Compound & Symmetry & System & Functional & Remark & Result & experiment \\
\hline
ordered WSe$_{0.5}$Te$_{1.5}$ & P$\bar{6}$m2, no. 187 & P3m1 site ordering, fraction of unlike pairs = 0% & LDA & - & electron band mass 0.46 mₑ & - \\
Ga4Te2SeS & P3m1 & - & PBEsol+D3(BJ) & - & V/N 25.0 Å³ per atom & - \\
Mo$_3$Ru$_5$ & Pmm2, no. 25 & (001) biaxial strain, ε = +3% & r2SCAN & - & lattice constant a 2.848 Å; lattice constant b 9.017 Å; length of lattice vector c 4.621 Å; density 11.10 g/cm3; average nearest-neighbor distance 2.702 Å; distance from molybdenum to the closest atom in its first coordination shell 2.699 Å & - \\
B4NPAs2 & R3m & - & PBEsol & - & ΔH$_f$ -0.02 eV per atom & - \\
potassium chloride (KCl) & F$\bar{4}$3m, no. 216 & - & HSE06@PBE & - & calculated band gap 6.00 eV & KCl (Fm-3m): band gap = 8.7 eV \\
ordered BeSe$_{0.75}$S$_{0.25}$ & P$\bar{4}$3m, no. 215 & biaxially strained by -3% in the (111) plane, cell otherwise fixed & PBE & without LO-TO splitting & ω$_{max}$(Γ) 648 1/cm & - \\
LiPtFeF$_6$ & P$\bar{3}$1c, no. 163 & - & PBE+U & - & ΔH$_f$ -2.21 eV per atom & - \\
Hf$_3$NbO$_8$ & I$\bar{4}$2m, no. 121 & -1% uniaxial strain parallel to [001] & PBEsol & - & V/N 10.7 Å³ per atom & - \\
CrFeO$_3$ & R3c, no. 161 & - & rigid-ion Morse (force field) & - & bulk elastic modulus 233 GPa & - \\
Si3C2Ge & Cm & - & PBEsol & - & V/N 13.2 Å³ per atom & - \\
Ti$_5$C$_2$N$_3$ & C2/m, no. 12 & - & LAK & doubtful: it includes the strain energy of another functional's geometry & ΔH$_f$ -1.51 eV per atom & - \\
magnesium metagermanate (MgGeO$_3$) & C2/m, no. 12 & (001) biaxial strain, ε = -1% & PBEsol & - & strain energy per atom 2.174 meV per atom; avg. in-plane stress (+ = tension) -2.859 GPa & - \\
Al4Se3S & P3m1 & - & optB88-vdW & - & ΔH$_f$ -0.93 eV per atom & - \\
HfZr$_4$TiN$_6$ & Pm, no. 6 & - & MACE-MPA-0 (machine-learned potential) & without LO-TO splitting & ω$_{max}$(Γ) 511 1/cm & - \\
RuNbO$_4$ & Cmmm, no. 65 & - & LAK & - & net magnetization 0.20 μB/atom & - \\
TiW$_4$ & C2/m, no. 12 & - & PET-OMat-S (machine-learned potential) & - & arithmetic mean of the Voigt and Reuss shear moduli 89.94 GPa; aggregate Young's modulus Y (VRH) 241.0 GPa; ν$_H$ 0.340; aggregate compressional wave velocity V$_P$ 4.790 km s⁻¹; aggregate shear-wave velocity V$_S$ 2.360 km s⁻¹; Debye temperature from elastic wave velocities 312.4 K & - \\
Li$_8$GeO$_6$ & P6$_3$cm, no. 185 & +0.5% uniaxial strain parallel to [1$\bar{1}$00] & PBEsol & - & calculated smallest direct gap 3.631 eV & - \\
Cd2NbC2 & Imm2 & - & PET-OMat-S (machine-learned potential) & - & V/N 19.0 Å³ per atom & - \\
hafnium silicate (HfSiO$_4$) & I4$_1$/amd, no. 141 & - & PET-OMAD-S (machine-learned potential) & - & V/N 10.7 Å³ per atom & volume = 10.73 Å³/atom (diffraction) \\
CoCuIn$_3$ & P3m1, no. 156 & - & revPBE & - & D(E) averaged from about 0.2 eV below to about 0.2 eV above E$_F$ 0.411 states/eV per atom & - \\
HfSi$_2$N$_4$ & P2$_1$/m, no. 11 & - & GFN1-xTB (tight binding) & - & V/N 12.8 Å³ per atom & - \\
B1 titanium monoxide & - & - & SCAN & - & D(E) averaged from about 0.2 eV below to about 0.2 eV above E$_F$ 0.591 states/eV per atom; mean Fermi velocity ⟨v$_F$⟩ 5.937 10⁵ m/s & - \\
BaSrHf2O6 & P4/mmm & +2% biaxial strain in the (001) plane & PBE & - & electron band mass 0.50 mₑ & - \\
In$_3$Al$_3$P$_5$As & Pmm2, no. 25 & - & MACE-MPA-0 (machine-learned potential) & - & lowest Γ-point phonon frequency excluding acoustic modes (imaginary reported as negative) 53.84 1/cm & - \\